DFT results

Calculations on Ca₂CuGe₂ [C2/m] with r2SCAN+rVV10 yield an average volume per atom of 20.9 Å³/atom.
With r²SCAN, we obtain for DyCoSi [Pnma] an average volume per atom of 16.5 Å³/atom. In experiments on it, the volume is 16.86 Å³/atom (diffraction).